[HSE06] intermetallic CaCu₂Zn₂ (No. 139): density of states within about 0.2 eV of the Fermi level = 0.346 states/eV per atom
[PBEsol] Ti₂FeIr₂PdAl₂ (No. 115), (001) in-plane biaxial strain of +1%: density of states within about 0.2 eV of the Fermi level = 0.499 states/eV per atom, spin polarisation near the Fermi level = 37.30 %, largest spin moment on one atom = 0.737 μB, energy relative to the unstrained cell = 1.476 meV/atom, mean in-plane stress, positive in tension = 1.032 GPa
[MS1] intermetallic Ca₂Au₃ (No. 164), using the Ca₂Cu₃ cell parameters: density of states within about 0.2 eV of the Fermi level = 0.405 states/eV per atom
[HSE06] MoZr₂C₃ (molybdenum zirconium carbide) (No. 156): density of states within about 0.2 eV of the Fermi level = 0.443 states/eV per atom, shear modulus (Hill average) = 47.68 GPa, Young's modulus (Hill average) = 131.7 GPa, elastic constant C11 = 262.8 GPa, elastic constant C12 = 152.6 GPa, elastic constant C13 = 131.9 GPa
[LDA] W₂TiC₂Si (No. 8): density of states within about 0.2 eV of the Fermi level = 0.342 states/eV per atom
[vdW-DF-cx] BaRu2Sn2 (I4/mmm): density of states within about 0.2 eV of the Fermi level = 0.420 states/eV per atom
[MS-B86bl] Rh (No. 139): density of states within about 0.2 eV of the Fermi level = 1.357 states/eV per atom, mean Fermi velocity = 5.710 10⁵ m/s
[HSE06] intermetallic CoNiZnGa (No. 119): density of states within about 0.2 eV of the Fermi level = 0.349 states/eV per atom, mean Fermi velocity = 4.721 10⁵ m/s
[HSE12s] Pt₃GeSi₂ (No. 21), using the Pt₃PdSi₂ cell parameters: density of states within about 0.2 eV of the Fermi level = 0.294 states/eV per atom
[r2SCAN] YTiInGa (F-43m), on the lattice of YScInGa: density of states within about 0.2 eV of the Fermi level = 0.609 states/eV per atom, mean Fermi velocity = 4.488 10⁵ m/s, spin polarisation near the Fermi level = 30.23 %, largest spin moment on one atom = 1.581 μB
[rSCAN] intermetallic AgIr₇ (No. 123), (110) in-plane biaxial strain of -1.5%: density of states within about 0.2 eV of the Fermi level = 0.845 states/eV per atom
[BLYP] damiaoite (PtIn₂): density of states within about 0.2 eV of the Fermi level = 0.473 states/eV per atom, mean Fermi velocity = 9.107 10⁵ m/s
[HSE06] Li₃BiSe₄ (lithium bismuth selenide) (No. 65): density of states within about 0.2 eV of the Fermi level = 0.161 states/eV per atom
[r²SCAN+rVV10] Zr3RuZn2 (P4/mmm): density of states within about 0.2 eV of the Fermi level = 0.356 states/eV per atom
[PBEsol] intermetallic CoAl₂ (No. 225): density of states within about 0.2 eV of the Fermi level = 0.624 states/eV per atom, mean Fermi velocity = 5.679 10⁵ m/s, shear modulus (Hill average) = 52.80 GPa, Young's modulus (Hill average) = 138.9 GPa, elastic constant C11 = 203.6 GPa, elastic constant C12 = 85.79 GPa
[HSE06] Y₃HfO (yttrium hafnium oxide) (No. 221): density of states within about 0.2 eV of the Fermi level = 1.046 states/eV per atom
[HSE06] intermetallic AuAl (No. 221): density of states within about 0.2 eV of the Fermi level = 0.309 states/eV per atom, mean Fermi velocity = 11.25 10⁵ m/s
[LAK] intermetallic Ti₃TaIn₂ (No. 123), under an applied pressure of 5 GPa: density of states within about 0.2 eV of the Fermi level = 0.569 states/eV per atom
[optB88-vdW] ScIn2Al (P4/mmm), on the lattice of YIn2Al: density of states within about 0.2 eV of the Fermi level = 0.521 states/eV per atom
[WC] L12 Ni₃Al, (001) in-plane biaxial strain of -0.8%: density of states within about 0.2 eV of the Fermi level = 1.087 states/eV per atom, mean Fermi velocity = 2.167 10⁵ m/s, spin polarisation near the Fermi level = -15.96 %, largest spin moment on one atom = 0.137 μB; vs observed: unstrained Ni3Al (cubic Cu3Au type (L1_2), Pm-3m): ordered moment 0.075 μB (for Ni, magnetisation)
[r²SCAN+rVV10] RuWP₂ (ruthenium tungsten phosphide) (No. 194): density of states within about 0.2 eV of the Fermi level = 0.433 states/eV per atom
[optB86b-vdW] SrAg2PbS4 (I-42m): density of states within about 0.2 eV of the Fermi level = 0.533 states/eV per atom
[PBEsol] intermetallic SrPtZnAl₂ (No. 107): density of states within about 0.2 eV of the Fermi level = 0.526 states/eV per atom, shear modulus (Hill average) = 31.90 GPa, Young's modulus (Hill average) = 83.94 GPa, elastic constant C11 = 105.4 GPa, elastic constant C12 = 51.92 GPa, elastic constant C13 = 63.78 GPa
[LDA] intermetallic LaHfCu₂ (No. 123): density of states within about 0.2 eV of the Fermi level = 1.094 states/eV per atom, mean Fermi velocity = 3.300 10⁵ m/s
[HISS] Mo₃AlGa₂Sb₃ (molybdenum aluminum gallium antimonide) (No. 42), (100) in-plane biaxial strain of -1.6%: density of states within about 0.2 eV of the Fermi level = 0.044 states/eV per atom, energy relative to the unstrained cell = 11.96 meV/atom, mean in-plane stress, positive in tension = -7.457 GPa
[r2SCAN] D022 VPt₃ (No. 139), +1.5% axial strain in the [110] direction: density of states within about 0.2 eV of the Fermi level = 0.779 states/eV per atom, mean Fermi velocity = 3.852 10⁵ m/s, spin polarisation near the Fermi level = 45.16 %, largest spin moment on one atom = 1.363 μB, energy relative to the unstrained cell = 3.598 meV/atom, uniaxial stress, positive in tension = 4.984 GPa; vs observed: unstrained VPt3 (phase not stated): ordered moment 1 μB (for V, 1.7 K, atomically ordered)
[HSE06] Ti3Mo3IrAl (R3): density of states within about 0.2 eV of the Fermi level = 0.494 states/eV per atom
[HSE06+D3(BJ)] ZrSnS₂Te₂ (No. 156), -1.5% axial strain in the [112̄0] direction: density of states within about 0.2 eV of the Fermi level = 0.107 states/eV per atom, energy relative to the unstrained cell = 1.414 meV/atom, uniaxial stress, positive in tension = -1.262 GPa
[rMS-RPBEl] intermetallic HfZr₂Cu (No. 123): density of states within about 0.2 eV of the Fermi level = 0.811 states/eV per atom, mean Fermi velocity = 2.835 10⁵ m/s
[LDA] ZnRhIn2 (P4/mmm): density of states within about 0.2 eV of the Fermi level = 0.352 states/eV per atom, mean Fermi velocity = 6.747 10⁵ m/s
[HSEsol] CrB-type ScSi, under an applied pressure of 2.5 GPa: density of states within about 0.2 eV of the Fermi level = 0.390 states/eV per atom, mean Fermi velocity = 5.817 10⁵ m/s
[BEEF-vdW] InGeSb (No. 8), using the InGeBi cell parameters (remark: doubtful): density of states within about 0.2 eV of the Fermi level = 0.627 states/eV per atom, mean Fermi velocity = 7.874 10⁵ m/s